Computed values

1. thio-LISICON Li₄GeS₄: HSEsol formation energy -1.18 eV/atom
2. CrP4 (C2/c): LAK lattice constant a 5.255 Å, lattice constant b 11.001 Å, lattice constant c 6.244 Å, cell angle β 113.17 degrees; vs measured: a = 5.191, b = 10.76, c = 5.771 Å (on the paper's own axes)
3. bismuth copper selenium oxide (P4/nmm): rev-vdW-DF2 elastic constant C33 95.3 GPa, elastic constant C44 29.0 GPa, elastic constant C66 42.0 GPa
4. β-AuTi₃ (Pm3̄n): DFT (LDA) volume 15.5 Å³/atom; vs measured: volume = 16.54 Å³/atom (diffraction)
5. manganous iodide (P3̄m1): r2SCANh formation energy -0.95 eV/atom; vs measured: formation enthalpy = -59.3 kcal/mol (298 K)
6. calcium magnesium silicide (Pnma): DFT-r2SCAN cohesive energy 3.32 eV per atom
7. FeBr2 (P-3m1): r2SCAN+D3, with HSE06's ε∞ (remark: D3 may have made this false) static dielectric constant 25.3
8. CsCl-type RhY: optB86b-vdW volume 19.7 Å³/atom; vs measured: volume = 19.77 Å³/atom (diffraction)